- KCuMoN$_{2}$ [No. 115], -0.5% [100] uniaxial strain: vdW-DF2 density of states within about 0.2 eV of the Fermi level 0.653 states/eV per atom, energy relative to the unstrained cell 0.113 meV/atom, uniaxial stress, positive in tension -0.546 GPa
- Cu$_{3}$CoNi$_{2}$P$_{3}$ [No. 38]: DFT (PBE) density of states at the Fermi level 0.523 states/eV per atom
- Fe$_{5}$Co$_{3}$ [No. 229]: revTPSS (remark: doubtful: it includes the strain energy of another functional's geometry) formation energy -0.07 eV per atom
- NbW [No. 65]: SevenNet-l3i5 (machine-learned potential) volume 17.1 Å³ per atom
- TaTi2VSi4 [Pmmm], -2.4% biaxial strain in the (001) plane: DFT (PBE) longest distance from Si to its first shell of neighbours 2.928 Å, strain normal to the (001) plane 2.561 %
- Ba$_{2}$Bi$_{2}$O$_{2}$Se$_{3}$ [No. 12], ε = +1.5% along [010], all other strain components zero: DFT (PBEsol) hole mass (harmonic mean over directions) 0.451 m_e, energy relative to the unstrained cell 1.473 meV/atom, uniaxial stress, positive in tension 1.301 GPa
- Ta$_{2}$Al$_{3}$ [No. 83]: DFT (PBEsol) density 9.156 g/cm³, mean distance to the nearest neighbour 2.697 Å, lattice constant a 6.279 Å, lattice constant c 4.074 Å, mean distance from the Al site to its 12 nearest neighbours 2.832 Å
- SbS$_{2}$ [No. 15]: DFT (PBEsol) (remark: doubtful: the gap is so narrow that the bands may be inverted) electron effective mass 0.49 electron masses
- Pb$_{2}$TiSnO$_{6}$ [No. 25], biaxial ε$_{∥}$ = -0.75%, (001) plane: DFT (PBEsol) electron effective mass 0.62 electron masses
- BVSe$_{4}$ [No. 65], pressure: 15 GPa: r2SCAN meta-GGA density of states within about 0.2 eV of the Fermi level 0.377 states/eV per atom, spin polarisation near the Fermi level 49.90 %, largest spin moment on one atom 0.670 μB
- NiCu$_{5}$ [No. 12], biaxial ε$_{∥}$ = -1%, (001) plane: EAM (force field) energy relative to the unstrained cell 2.198 meV/atom, mean in-plane stress, positive in tension -3.076 GPa
- Ba2TiMoO6 [P4/mmm], biaxially strained by -1% in the (001) plane: DFT (PBE) lattice constant a 3.985 Å, lattice constant c 8.205 Å, density 6.555 g/cm³, mean distance to the nearest neighbour 2.165 Å, shortest distance from Mo to its first shell of neighbours 1.993 Å, longest distance from Mo to its first shell of neighbours 2.071 Å
- TlI, free-standing 2D crystal, isotropic in-plane strain of +1%: HSE06@PBE calculated smallest direct gap 3.388 eV
- Co$_{3}$Ni$_{3}$Sb$_{2}$ [No. 99]: DFT-LDA density of states within about 0.2 eV of the Fermi level 0.860 states/eV per atom, spin polarisation near the Fermi level -10.74 %, largest spin moment on one atom 0.286 μB
- Pt$_{3}$Ni$_{3}$GeSi$_{2}$ [No. 119], biaxial ε$_{∥}$ = -0.75%, (001) plane: PET-OMat-S (machine-learned potential) energy relative to the unstrained cell 0.936 meV/atom, mean in-plane stress, positive in tension -1.390 GPa
- R-phase BiFeO$_{3}$: optB86b-vdW magnetic moment 0.00 μB per atom; vs measured: BiFeO3 (perovskite): saturation moment per atom = 0.01 μB (in a saturating field, 5 K, weak ferromagnetism of canted antiferromagnet, epitaxial film, SQUID magnetometry)
- BaPdO$_{2}$ [No. 123]: r2SCAN meta-GGA volume 16.1 Å³ per atom
- CdTe, biaxial ε$_{∥}$ = -1.5%, (001) plane: r2SCAN meta-GGA volume 34.9 Å³ per atom; vs measured: unstrained CdTe (F-43m): volume = 34.01 Å³/atom (diffraction)
- TaW2SiGe5 [Cm]: PET-MAD-S 1.6 (machine-learned potential) (remark: without LO-TO splitting) highest zone-center phonon 312 cm⁻¹
- ordered LiTa$_{0.5}$Nb$_{0.5}$O$_{3}$ [No. 146], biaxial ε$_{∥}$ = -1%, (0001) plane: DFT (PBEsol) lattice constant a 5.086 Å, lattice constant c 13.88 Å, density 6.147 g/cm³, mean distance to the nearest neighbour 1.924 Å, shortest distance from Li to its first shell of neighbours 2.008 Å, longest distance from Li to its first shell of neighbours 2.260 Å
- beta-NiZn [No. 221]: DFT (PBEsol) density 8.941 g/cm³, mean distance to the nearest neighbour 2.464 Å, lattice constant a 2.846 Å, mean distance from the Ni site to its 8 nearest neighbours 2.464 Å; vs measured: a = 2.914 Å (β, CsCl (B2) type, high-temperature phase, near-equiatomic, not retained by quenching, X-ray diffraction)
- Au$_{3}$CuSn$_{4}$ [No. 51]: DFT (PBE) density of states within about 0.4 eV of the Fermi level 0.364 states/eV per atom
- ilmenite TiFeO$_{3}$ [No. 148]: MACE-MPA-0 (machine-learned potential) volume 11.1 Å³ per atom; vs measured: volume = 10.53 Å³/atom (diffraction)
- RuPtCu2Al8 [C2]: DFT (PBEsol) density of states within about 0.4 eV of the Fermi level 0.451 states/eV per atom